Simulation summary

At the DFT (PBE) level, Na2TaNbO6 (space group P4/m) (remark: doubtful: the cell and its end members may not have kept one structure) shows a ΔH_mix relative to NaTaO₃ (P4/mbm) and NaNbO₃ (P4/mbm) of 0.922 meV per atom.
According to WC, the (110) face of β-cobalt aluminide (22.2 Å film) has an electronic DOS in a window of about ±0.2 eV centered on the Fermi energy of 0.491 states/eV per atom.
At the MACE-MPA-0+D3(BJ) (machine-learned potential) level, a neutral O vacancy (site 4 of 5) in Pb2TiSnO6 (space group Amm2) (30-atom cell, from the pure elements) shows an E_f of 3.76 eV.
In experiments on SiO2 (amorphous), the mean surface energy is 0.259 J/m² (296 K, surface in air, HF solution calorimetry). According to PBE+D3, the (100) surface of stishovite (SiO2) (space group P42/mnm) (6.4 Å film) (remark: doubtful: it includes the strain energy of another functional's geometry) has a γ_surf of 1.31 J/m².
At the hybrid DFT (HSE06) level, a two-dimensional structure of monoclinic MgZnCl₄ (space group P2/m) (2 layers) shows a CBM depth below vacuum of 2.86 eV.
At the DFT (PBE) level, antimony incorporated on the selenium sublattice (Sb_Se) (site 3 of 3) in a sheet of Hf₂SnS₃Se₃ (1 in 9) shows a unit-cell parameter a of 3.731 Å, a b lattice parameter of 19.85 Å, a vertical distance between the top and bottom atoms of 3.916 Å, an average distance from the dopant site to its 3 nearest neighbors of 2.770 Å and a change in the in-plane area per atom of 2.041 %.
According to r²SCAN+rVV10, a two-dimensional structure of rhombohedral SnHfO₃ (space group R-3) (2 layers) has a CBM depth below vacuum of 2.46 eV.
According to HSE06@PBE, a two-dimensional structure of monoclinic MgZnBr₄ (space group C2/m) (1 layer) has a CBM depth below vacuum of 3.26 eV.
According to DFT (PBEsol), tetragonal Sr₂TiSnO₆ (space group I4/m) has a ⟨ε∞⟩ of 4.984, an orientationally averaged refractive index in the long-wavelength limit of 2.233 and an extraordinary minus ordinary refractive index of 0.018.
At the PBE+D3(BJ) level, a two-dimensional structure of rhombohedral tungsten disulphide (5 layers) (remark: doubtful) shows a CBM depth below vacuum of 4.21 eV.
According to DFT (LDA), zinc incorporated on the gallium sublattice (Zn_Ga) in rhombohedral GaBP₂ (space group R3m) (1 in 7) has an energy of substitution of 0.34 eV.
In experiments on Sb2SeTe2 (alloy, R-3m), the band gap is 0.24 eV (300 K, infrared transmission). According to HSE06@PBE, monoclinic Sb₂SeTe₂ (space group Pm) (remark: doubtful: the gap is so narrow that the bands may be crossed or inverted) has a calculated band-gap energy of 0.05 eV.